In2Mo2O7(SeO3)2·H2O (C2/c): calculated and measured properties

Volume
- calculated, r²SCAN: 13.24 Å³/atom
- lab: 13.02 Å³/atom (293 K, diffraction)